DFT results

Task: estimate the WC result for MgZnO2 (space group I4_1/amd, no. 141).
Answer: volume per atom 10 Å3/atom

Task: estimate the MS-PBEl result for TaWSe2Te2 (space group P3m1, no. 156).
Answer: density of electronic states g(E) within roughly 0.2 eV on either side of the Fermi level 0.494 states/eV per atom

Task: estimate the r²SCAN+SOC result for L10 CoPt (space group P4/mmm, no. 123) (-1.2% strain applied along the [110] axis).
Answer: total magnetic moment per atom 1.2 μB per atom
When unstrained CoPt (P4/mmm) is measured, the net moment is 1.2 μB/atom.

Task: estimate the PBEsol+DMFT result for TiRhP (space group P-62m, no. 189).
Answer: highest long-lived on-site d-electron moment in the paramagnetic (PM) phase 0.106 μ_B, instantaneous d-shell moment (maximum over sites) 1.603 μ_B and quasiparticle mass renormalisation 1.147